DFT results

cubic GeOs2Ti in Fm-3m by MS-PBEl => calculated band gap 0.00 eV
Li2CaMgCl6 in R3 by r2SCAN+D3(BJ) => hole conductivity effective mass (directional harmonic mean) 1.292 m0
LiCaRuGa3 in R3m by PBEsol => C33 188.4 GPa, C44 43.09 GPa, VRH Poisson's ratio 0.297, longitudinal acoustic velocity (polycrystalline average) 4.920 km/s, isotropic aggregate VS 2.646 km/s, Debye temperature derived from elastic moduli 340.6 K
tetragonal Mo5Nb2Ta in I4/mmm by r2SCAN+SOC => DOS within ~0.2 eV of EF 0.512 states/eV per atom
RbKMgGeO4 in I-4 by DSH => calculated band gap 7.62 eV
RbKH2I4 in I222 by HISS => calculated lowest direct bandgap 5.085 eV, hole conductivity effective mass (directional harmonic mean) 0.865 m0, shear modulus (VRH average) 4.91 GPa, Hill Young's modulus EH 12.52 GPa, VRH Poisson's ratio 0.276, longitudinal acoustic velocity (polycrystalline average) 2.112 km/s
orthorhombic AlGa2PSb2 in Imm2 by r2SCAN => lowest optical-branch frequency at the BZ center (negative for an imaginary mode) 62.89 cm-1
AlB2-type manganese diboride by PBEsol => DOS within ~0.4 eV of EF 0.271 states/eV per atom, maximum spin magnetic moment on a single atom 2.130 μ_B; vs experimental value: ordered moment = 2.6 μB (powder, for Mn, neutron diffraction)
α-anhydrous magnesium sulfate by HSE06 => calculated band gap 7.79 eV
orthorhombic Mo3TaTi2 in Cmm2 by PET-OMAD-S (machine-learned potential) => lowest optical-branch frequency at the BZ center (negative for an imaginary mode) 34.63 cm-1
hexagonal caesium magnesium bromide in P63/mmc, in the CsMgI3 lattice by PBEsol => calculated lowest direct bandgap 3.695 eV
tetragonal B2NP in I-42d, under biaxial strain of -2.4% in the (001) plane by r2SCAN => relative change in the (001) interplanar spacing 1.138 %
cubic FNa3Te in Pm-3m, at 2 gigapascals by r2SCAN => lattice parameter along the a axis 4.585 angstrom, ρ 3.715 g cm⁻³, mean NN distance 2.482 angstrom, shortest bond length from Te to its first coordination sphere 3.242 angstrom, longest Te bond length in the first coordination shell 3.242 angstrom, relative volume change -5.235 %; vs experimental value: FNa3Te (Pm-3m) at ambient pressure: a = 4.703 Å (powder, X-ray diffraction)
orthorhombic HRhS2 in Pmn21, under biaxial strain of -2% in the (010) plane by PET-OMAD-S+D3(BJ) (machine-learned potential) => lowest optical-branch frequency at the BZ center (negative for an imaginary mode) 80.58 cm-1
monoclinic Co4PdPt in P2/m by r2SCAN => net spin moment 1.35 μB/atom
rhombohedral gallium sesquioxide in R3m by HSE06 => calculated band gap 3.72 eV; vs experimental value: Ga2O3 (C2/m): band gap = 4.9 eV (bulk)
orthorhombic AlAs3In3Sb in Pmm2, at 2 gigapascals by PET-OMat-S (machine-learned potential) => lowest optical-branch frequency at the BZ center (negative for an imaginary mode) 40.52 cm-1
trigonal SSe3SnZr in P3m1, at 1.5 gigapascals by rVV10 => lowest optical-branch frequency at the BZ center (negative for an imaginary mode) 28.07 cm-1
orthorhombic InO3Sc in Pnma by r2SCAN+D3(BJ) => me* 0.44 m0
MgGd3O in Pm-3m by PBEsol (remark: not the ground state) => enthalpy of formation -1.23 eV atom⁻¹
cubic AsAuCa2 in Fm-3m by r2SCAN => lowest optical-branch frequency at the BZ center (negative for an imaginary mode) 65.87 cm-1, Tr(κL)/3 at 300 K 1.443 W/m-K, average κL at 300 K (isotopically pure) 1.446 W/m-K
monoclinic BiO4Sc in C2/c by PET-OMat-S (machine-learned potential) (remark: without LO-TO splitting) => maximum zone-center phonon frequency (no LO-TO splitting) 600 cm-1
ZnTe in P63mc by r2SCAN => lowest optical-branch frequency at the BZ center (negative for an imaginary mode) 26.97 cm-1
rhombohedral AlBGa3Sb5 in R3m by PET-MAD-S 1.6 (machine-learned potential) => shear modulus (VRH average) 34.51 GPa, Hill Young's modulus EH 85.80 GPa, C11 101.9 GPa, C12 32.40 GPa, C13 27.01 GPa, C33 125.4 GPa
trigonal GaSbSr in P3m1 by BEEF-vdW => enthalpy of formation -0.63 eV atom⁻¹
YAl2GaN4 in Pm by r2SCAN+SOC => enthalpy of formation -1.24 eV atom⁻¹
tetragonal AsCuMn in P4/nmm, under biaxial strain of -3% in the (001) plane by HSE12 (remark: not the ground state; doubtful: it relaxed to a cell whose proportions differ from the given one's by over 8%) => net spin moment 1.63 μB/atom
cubic Na2O6TeTi in Fm-3m by HSE06 => calculated band gap 3.56 eV
rhombohedral Al2B2CaO7 in R32 by r2SCAN => me* 0.54 m0
orthorhombic AlIn2P3 in Imm2 by PBEsol (remark: without LO-TO splitting) => maximum zone-center phonon frequency (no LO-TO splitting) 418 cm-1
orthorhombic Cd2MgSe3 in Cmc21, under biaxial strain of +2% in the (001) plane by WC => elastic strain energy 5.373 meV per atom, average in-plane stress (σxx + σyy)/2 (tensile > 0) 1.540 GPa
trigonal PtS4Se2Sn2 in P3m1 by PET-OMat-S+D3(BJ) (machine-learned potential) => C44 15.19 GPa, VRH Poisson's ratio 0.261